CrTiCN (space group R3m), -3% biaxial strain in the (0001) plane, other dimensions held; optB88-vdW; density of states within about 0.2 eV of the Fermi energy 0.678 states/eV per atom; average Fermi velocity 2.209 10⁵ m/s; spin polarization near E_F 42.38 %
dinickel germanide (Ni2Ge) (space group #62), (001)-plane biaxial strain: -2.25%; PET-MAD-S 1.6 (machine-learned potential); strain energy E_s 7.641 meV per atom; average in-plane stress (tensile positive) -4.896 GPa
TaNbN2 (space group #25), (100)-plane biaxial strain: +2.4%; GGA-PBE; first-shell Ta bond distance (max.) 2.262 angstrom; out-of-plane strain normal to (100) -0.779 %
NaBH4 (space group P42/nmc), started as P42/nmc; GW (G₀W₀@PBEsol); calculated band-gap energy 9.06 eV
magnesium orthotitanate (Mg2TiO4) (space group #91), (001)-plane biaxial strain: -1.5%; LDA; lattice parameter along the a axis 5.831 angstrom; c-axis lattice parameter 8.452 angstrom; ρ 3.709 g cm⁻³; mean NN distance 1.927 angstrom; shortest O–X distance (X in the first shell) 1.873 angstrom; first-shell O bond distance (max.) 2.072 angstrom; vs lab value: unstrained Mg2TiO4 (P4322): a = 5.975, c = 8.414 Å (powder diffraction); unstrained Mg2TiO4 (tetragonal, P4122): density 3.52 g/cm³
Cu4CrF7 (space group #160); PBE+U; lattice parameter along the a axis 6.514 angstrom; c-axis lattice parameter 14.56 angstrom
RuCoNiSi6 (space group #107); PET-OMat-S (machine-learned potential); lowest q = 0 optical phonon frequency ν_opt (minus sign if imaginary) 116.4 1/cm
Al4AsPS3 (space group P-6m2); PET-OMAD-S (machine-learned potential); heat of formation -0.49 eV per atom
Ge9Si7 (space group #6); GGA-PBEsol; heat of formation 0.02 eV per atom
Ba2TaSnO6 (space group #123), (001)-plane biaxial strain: +2.4%; GGA-PBEsol; calculated band-gap energy 0.00 eV
BaCa2Ti3O9 (space group #65), under 3 GPa pressure; r²SCAN; calculated direct band gap 2.525 eV
In2Ga3AlSb6 (space group #156); SevenNet-l3i5 (machine-learned potential); atomic volume 32.2 Å³ per atom